Calculated properties

Task: estimate the PET-OMat-S (machine-learned potential) result for WGa2OF5 in I4mm (remark: without LO-TO splitting).
Answer: highest zone-center phonon frequency 864 cm-1

Task: estimate the HSE result for MgTaNi₂ in P4/mmm (remark: without LO-TO splitting).
Answer: highest zone-center phonon frequency 266 cm-1

Q: What does rVV10 give for SbPOCl₈ in Pnma (under 0.5 GPa) (remark: without LO-TO splitting)?
A: The highest zone-center phonon frequency is 1088 cm-1.

Task: estimate the PBEsol+D3(BJ) result for GeH₃Br in Cmc2₁ (remark: without LO-TO splitting).
Answer: highest zone-center phonon frequency 2118 cm-1

Task: estimate the GGA-PBEsol result for CaYSe₂ in P6₃/mmc (remark: without LO-TO splitting).
Answer: highest zone-center phonon frequency 207 cm-1

Task: estimate the vdW-DF-cx result for TlNa2Bi in Pmmn (remark: without LO-TO splitting).
Answer: highest zone-center phonon frequency 175 cm-1

Task: estimate the r2SCAN+D3(BJ) result for CdBiI in P21/m (remark: without LO-TO splitting).
Answer: highest zone-center phonon frequency 163 cm-1

Q: What does DFT-LDA give for CsBiTe2 in R3m (remark: without LO-TO splitting)?
A: The highest zone-center phonon frequency is 129 cm-1.

Q: What does DFT-LDA give for CsRbLi₂Te₂ in P4mm (remark: without LO-TO splitting)?
A: The highest zone-center phonon frequency is 325 cm-1.

Q: What does rVV10 give for VW₃S₇Te in P3m1 (remark: without LO-TO splitting)?
A: The highest zone-center phonon frequency is 408 cm-1.

Task: estimate the MACE-MPA-0 (machine-learned potential) result for K₂AgAuTe₂ in P6̄m2 (remark: without LO-TO splitting).
Answer: highest zone-center phonon frequency 144 cm-1

Q: What does HSE give for Ti2InAl in P4/mmm (remark: without LO-TO splitting)?
A: The highest zone-center phonon frequency is 317 cm-1.

Task: estimate the PET-MAD-S 1.6 (machine-learned potential) result for TlLiZnS2 in I-4m2 (remark: without LO-TO splitting).
Answer: highest zone-center phonon frequency 427 cm-1

Task: estimate the GGA-PBEsol result for Gd₃Te₂F₄ in I4/mmm (remark: without LO-TO splitting).
Answer: highest zone-center phonon frequency 342 cm-1

In experiments on C10H8Br2Fe (P21) at ambient pressure, the highest zone-centre phonon is 3110 cm⁻¹ (powder, 295 K, FTIR in KBr pellet).
Q: What does HSE06+D3(BJ) give for C₁₀H₈Br₂Fe in P2₁ (under 2 GPa) (remark: without LO-TO splitting)?
A: The highest zone-center phonon frequency is 3304 cm-1.

Q: What does PET-OMat-S (machine-learned potential) give for Ti₂PdAg in Fm3̄m (remark: without LO-TO splitting)?
A: The highest zone-center phonon frequency is 187 cm-1.

Q: What does MACE-MPA-0 (machine-learned potential) give for Ca3RuO6 in C2/m (remark: without LO-TO splitting)?
A: The highest zone-center phonon frequency is 691 cm-1.

Q: What does SevenNet-l3i5 (machine-learned potential) give for TaNb₆ in I4/mmm (remark: without LO-TO splitting)?
A: The highest zone-center phonon frequency is 182 cm-1.

Task: estimate the MACE-MPA-0 (machine-learned potential) result for Ti₅MoRh₄ in P4/mmm (remark: without LO-TO splitting).
Answer: highest zone-center phonon frequency 280 cm-1

Task: estimate the GGA-PBEsol result for MnNiTe2O8 in P-3m1 (remark: without LO-TO splitting).
Answer: highest zone-center phonon frequency 820 cm-1

Task: estimate the PET-OMat-S (machine-learned potential) result for HgInPSe in R3m (remark: without LO-TO splitting).
Answer: highest zone-center phonon frequency 285 cm-1

Task: estimate the GGA-PBEsol result for Cd₃Hg₂S₅ in Imm2 (remark: without LO-TO splitting).
Answer: highest zone-center phonon frequency 287 cm-1

Task: estimate the MACE-MPA-0 (machine-learned potential) result for Ca2AgPt3 in R-3m (remark: without LO-TO splitting).
Answer: highest zone-center phonon frequency 208 cm-1

Q: What does GGA-PBEsol give for Sr2TaO4 in I4/mmm (remark: without LO-TO splitting)?
A: The highest zone-center phonon frequency is 649 cm-1.